Q: What does DFT-PBE give for CuAu-ordered AlInAs$_2$?
A: The hole mass (harmonic mean over directions) is 0.121 m_e.

Task: estimate the PBE+D3(BJ) result for hexagonal InTe [P6$_3$/mmc] (ε$_{biax}$ = -3.6% in the (0001) plane).
Answer: lowest optical phonon at the zone centre (negative if imaginary) 17.80 cm⁻¹

Q: What does DFT-r2SCAN give for orthorhombic Ca$_3$Ga$_8$ [Immm] (ε$_{biax}$ = +2% in the (001) plane)?
A: The volume is 21.9 Å³ per atom.

Q: What does DFT-PBEsol give for tetragonal La$_2$FeAlO$_6$ [P4/mmm]?
A: The volume is 10.9 Å³ per atom.

Experimentally, GaAl2N3 (alloy, P63mc) has a band gap of 4.87 eV (film, optical transmittance and reflectance).
Task: estimate the PBEsol0 result for trigonal GaAl$_2$N$_3$ [P3m1].
Answer: calculated band gap 4.78 eV

Task: estimate the DFT-PBEsol result for tetragonal Mg$_3$HfSn$_2$O$_9$ [P4/mmm].
Answer: formation energy -1.96 eV per atom

Q: What does PET-OMAD-S (machine-learned potential) give for monoclinic InGa$_5$N$_6$ [Cm] (+3% strain along the [001] axis, no transverse cell relaxation)?
A: The energy relative to the unstrained cell is 10.65 meV/atom and the uniaxial stress, positive in tension is 9.288 GPa.

Task: estimate the PET-OMat-S (machine-learned potential) result for orthorhombic Hf$_3$SiO$_8$ [Immm] (ε$_{biax}$ = -2.25% in the (100) plane).
Answer: energy relative to the unstrained cell 14.10 meV/atom and mean in-plane stress, positive in tension -8.954 GPa